At the DD-PBE0 level, As₄SiS₈ (F4̄3m) shows a calculated direct gap E_g,dir of 2.193 eV.

At the mBJ level, Cd₄SSe₃ (R3m) shows a calculated direct gap E_g,dir of 1.953 eV.

At the hybrid DFT (HSE06) level, MgZn2SeTe2 (Imm2) (on the lattice of CdZn2SeTe2) shows a calculated direct gap E_g,dir of 2.423 eV.

According to evGW0@r2SCAN, KZn2InSe4 (I222) has a calculated direct gap E_g,dir of 3.006 eV.

According to WC, YSc₃Ga₂N₆ (P2/m) has a calculated direct gap E_g,dir of 0.473 eV.

At the DSH level, ScIn3AlN5 (R3m) shows a calculated direct gap E_g,dir of 1.692 eV.

At the r2SCAN+D3(BJ) level, HgZn₃SeTe₃ (R3m) (P = 2 GPa) shows a calculated direct gap E_g,dir of 0.307 eV.

At the HSE06+D3(BJ) level, W3MoS2Se6 (P3m1) (-0.75% biaxial strain in the (0001) plane) shows a calculated direct gap E_g,dir of 1.397 eV, a strain energy of 1.878 meV/atom and a direction-averaged in-plane stress σ_ip (positive for tension) of -2.230 GPa.

At the vdW-DF3-opt2 level, K2Ba2BiSb (P-4m2) (-1.5% biaxial strain in the (100) plane) shows a calculated direct gap E_g,dir of 0.836 eV.

At the hybrid DFT (HSE06) level, Cs4BeAs2 (R-3m) shows a calculated direct gap E_g,dir of 1.781 eV.

According to DFT (r2SCAN), 3C-AlN (+1% equibiaxial strain in (001)) has a calculated direct gap E_g,dir of 4.755 eV. Measurements on AlN (F-43m) find a smallest direct gap of 5.93 eV (film, spectroscopic ellipsometry).

At the DFT (r2SCAN) level, TiSnPtS₆ (P3m1) (keeping the TiSnPtSe₆ lattice) shows a calculated direct gap E_g,dir of 0.627 eV.